DFT results

DFT (PBE) predicts that a sheet of SnMoTe4 has an electronic DOS in a window of about ±0.2 eV centered on the Fermi energy of 0.549 states/eV per atom.
DFT (PBEsol) predicts that fluorite-type strontium dichloride [Fm-3m] ((001) plane strained biaxially by +1%) has a calculated bandgap energy of 5.13 eV. In the lab, unstrained SrCl2 (Fm-3m) shows a band gap of 7.5 eV (Cl K and L2).
BLYP predicts that Ru3RhCo2Al6 [Cmmm] (+1.6% biaxial strain in the (001) plane, other dimensions held) has an electronic DOS in a window of about ±0.4 eV centered on the Fermi energy of 0.596 states/eV per atom.
DFT-LDA gives GaAlSb2 [R3m] (+2% biaxial strain in the (0001) plane, other dimensions held) a min. optical phonon freq. at Γ (imag. as negative) of 48.37 cm-1.
PBEsol+SOC predicts that ordered CdS0.5Se0.5 [P4/mmm] (-1.6% strain applied along the [001] axis) has a calculated bandgap energy of 0.00 eV.
PBE+D3(BJ) predicts that ordered MoS0.75Se0.75Te0.5 [P3m1] has an a of 3.276 Å, a length of lattice vector c of 25.46 Å, a theoretical density of 6.822 g/cm3 and a mean nearest-neighbor separation of 2.510 Å.
DFT (PBEsol) gives LaMn2NaO6 [P4/mmm] (+1.6% strain applied along the [110] axis) (remark: not the ground state) a net magnetization of 0.60 μ_B/atom.
WC predicts that Zr2VN3 [P-3m1] (remark: doubtful) has a volume per atom of 10.8 Å3/atom.
DFT (PBE) predicts that Co3FeS8 [R-3] has an electronic DOS in a window of about ±0.4 eV centered on the Fermi energy of 0.484 states/eV per atom, a spin polarisation near the Fermi level of 45.32 % and a largest local spin magnetic moment μ_spin of 0.723 Bohr magnetons.
DFT (PBEsol) gives Ge5SiN8 [I-4] (+1% biaxial strain in the (001) plane, other dimensions held) a mean nearest-neighbor separation of 1.824 Å, a shortest Si nearest-neighbour distance of 1.770 Å and a first-shell Si bond distance (max.) of 1.770 Å.
DFT (PBEsol) gives RuCu [P3m1] a formation enthalpy of 0.25 eV atom⁻¹.
PET-OMat-S (machine-learned potential) predicts that ZrSe2 [P21/c] (remark: doubtful: it includes the strain energy of another functional's geometry) has a formation enthalpy of -1.23 eV atom⁻¹.
DFT (PBE) predicts that hcp Mg [P63/mmc] (+1.5% biaxial strain in the (10-10) plane) has a min. optical phonon freq. at Γ (imag. as negative) of 129.7 cm-1.
non-SCC DFTB (tight binding) predicts that C2Si3 [Cm] (-3.6% strain applied along the [100] axis) has a volume per atom of 13.5 Å3/atom.
DFT-LDA predicts that Hf2O7SSi2 [Cm] has a CBM effective mass of 1.53 m_0.
DFT (PBE) predicts that Ba2LaNbO6 [Amm2] has a formation enthalpy of -2.95 eV atom⁻¹.